DFT-r2SCAN run on CaRu2 (Cmcm) finished: n(Ru 4d) per atom summed over filled states = 7.4, centre of gravity of the occupied Ru 4d states with respect to the Fermi energy = -2.35 eV
DFT-HSE06 run on Ba2MnMoO6 (R-3m) finished: maximum absolute local magnetic moment on Mn (atomic-sphere integration) = 4.03 μB; vs experiment: Ba2MnMoO6 (cubic rock-salt-ordered double perovskite, Fm-3m): ordered moment 4.04 μB (powder, for Mn, neutron diffraction)
DFT-r2SCAN run on MgNi2Sn (P63/mmc) finished: imaginary part of the interband dielectric function at 3 eV = 15, imaginary part of the interband dielectric function at 5 eV = 10
r2SCAN+U run on AgMnO3 (P-1) finished: logarithmic volume derivative of the magnetic moment = 0.57, bulk modulus (K) = 141 GPa
DFT-r2SCAN run on Ti4Pd2In5 (P2/m) finished: average volume of titanium atoms by Bader partitioning = 12.2 Å³, average volume of palladium atoms by Bader partitioning = 20.4 Å³, average volume of indium atoms by Bader partitioning = 23.9 Å³
r2SCAN+rVV10 run on BiSb7 (Pm) finished: ρλ figure of merit along the worst transport axis = 150 ×10⁻¹⁶ Ω m²
DFT-r2SCAN run on V3Pd6Pt2 (P-1) finished: n(V 3d) per atom summed over filled states = 3.7, centre of gravity of the occupied V 3d states with respect to the Fermi energy = -1.87 eV, n(Pd 4d) per atom summed over filled states = 9.3, centre of gravity of the occupied Pd 4d states with respect to the Fermi energy = -3.18 eV, n(Pt 5d) per atom summed over filled states = 9.0, centre of gravity of the occupied Pt 5d states with respect to the Fermi energy = -3.61 eV
DFT-r2SCAN run on Cs3KAu3 (C2/m) finished: electronic density of states N(EF) with SO coupling = 0.30 per eV per atom